At the r²SCAN level, Ni3Hf2Si4 (space group Cmce) shows a ΔEf of -0.76 eV/atom. According to r²SCAN+rVV10, Sc3Nb2Bi3 (space group P63/mcm) has a cell volume per atom of 22.5 Å³/atom. According to r²SCAN, Hf5NbS8 (space group Pm) (remark: the magnetic order is undecided) has a net magnetic moment μ of 0.01 μ_B/atom. At the r²SCAN level, Sc4Ge3Se (space group Cmcm) shows a bulk modulus K of 93 GPa. According to r²SCAN, the (1 0 1) surface plane of CrSi2 (space group I4/mmm) (non-spin-polarized) has a surface energy γ of 2.47 J/m2. According to HSE, KPrSe2 (space group R-3m) (remark: 4f levels left out) has a computed minimum direct energy gap of 3.25 eV and a bandgap calculated with spin–orbit coupling (SOC) of 2.49 eV. At the r²SCAN level, CaScBO4 (space group Pnma) shows a cell volume per atom of 11.4 Å³/atom. Experiment gives it a volume of 11.65 Å³/atom (296 K, diffraction). At the HSE level, Bi2Mg4O9 (space group P-3c1) shows a computed minimum direct energy gap of 2.85 eV. According to r²SCAN, the (1 0 2) surface plane of Ga5CoTm (space group P4/mmm) (non-spin-polarized) has a surface energy γ of 1.29 J/m2. At the r²SCAN level, the (10-11) surface plane of Cu2Y (space group P6/mmm) (remark: on (10−11), next to Cu and Y) shows a r2SCAN energy of CH4 fragments coadsorbed on neighboring sites of -0.53 eV. According to r²SCAN+U, FeGaCrO4 (space group Imma) has an OER overpotential of 0.71 V, a ΔG_O* − ΔG_OH* of 1.49 eV and a ΔG_OH* of 0.28 eV. At the r²SCAN level, ordered Cd0.25Zn0.75O (space group P3m1) shows a ρ of 6.02 g/cm^3 and a formation energy ΔEcp relative to the most competing phases of 56 meV atom⁻¹.